{"compound": "Ca3Ga3Si2SbO14", "space_group": "P321, No. 150", "method": "GGA-PBEsol", "calculated band gap [eV]": 3.60}
{"compound": "GdBi2O4Cl", "space_group": "P4/mmm, No. 123", "system": "(001) in-plane biaxial strain of -3%", "method": "HSE", "magnetic moment [μB/atom]": 0.88}
{"compound": "ZrFePt4", "space_group": "F-43m", "method": "GGA-PBEsol", "magnetic moment [μB/atom]": 0.48}
{"compound": "Cr4Co2CAs", "space_group": "P-3m1", "system": "on the lattice of Cr4Zn2CAs", "method": "GGA-PBEsol", "transverse speed of sound in a polycrystal [km/s]": 2.842, "elastic Debye temperature [K]": 414.3}
{"compound": "Ta9Ir", "space_group": "C2/m, No. 12", "method": "vdW-DF-C09", "density of states within about 0.2 eV of the Fermi level [states/eV per atom]": 0.901}
{"compound": "BaCoRh4P2", "space_group": "Immm, No. 71", "method": "r²SCAN", "formation energy [eV/atom]": -0.61}
{"compound": "Ba4Ta2O9", "space_group": "P6_3/m, No. 176", "system": "uniaxially strained by +1.2% along [1-100]", "method": "HSE", "calculated band gap [eV]": 5.58}
{"compound": "RhCu7", "space_group": "P2/m, No. 10", "method": "PET-OMat-S (machine-learned potential)", "shear modulus (Hill average) [GPa]": 52.40, "Young's modulus (Hill average) [GPa]": 141.2, "Poisson's ratio (Hill average)": 0.347, "longitudinal speed of sound in a polycrystal [km/s]": 4.896, "transverse speed of sound in a polycrystal [km/s]": 2.369, "elastic Debye temperature [K]": 344.6}
{"compound": "CsK2TlCl4", "space_group": "P2/m", "system": "+1.5% biaxial strain in the (010) plane", "method": "PBEsol0", "calculated band gap [eV]": 5.60}
{"compound": "CH3N3O2S", "space_group": "P-1, No. 2", "system": "uniaxially strained by +1% along [001]", "method": "vdW-DF3-opt1", "calculated smallest direct gap [eV]": 4.370}
{"compound": "RbLiCuP", "space_group": "P21/m", "method": "PET-OMat-S (machine-learned potential)", "lowest optical phonon at the zone centre (negative if imaginary) [cm⁻¹]": 44.28}
{"compound": "L10 AuCu", "measured": "volume = 14.39 Å³/atom (diffraction)", "method": "r²SCAN", "volume [Å³/atom]": 14.8}
{"compound": "Ga5AlP2Sb4", "space_group": "C2", "system": "-1.6% biaxial strain in the (001) plane", "method": "PET-MAD-S 1.6 (machine-learned potential)", "volume [Å³/atom]": 25.3}
{"compound": "ordered Ga0.625Al0.375Te0.125Se0.875", "space_group": "P3m1, No. 156", "system": "at 6 gigapascals", "method": "rev-vdW-DF2", "volume [Å³/atom]": 22.5}
{"compound": "ordered GeS0.25Se0.25Te0.5", "space_group": "R3m, No. 160", "system": "ordering with R3m symmetry, 10% of pairs unlike", "method": "r²SCAN", "energy relative to the R3m order with 20% unlike pairs [meV/atom]": 1.104}
{"compound": "BaSF6", "space_group": "C2, No. 5", "method": "HSE12s", "calculated band gap [eV]": 6.29}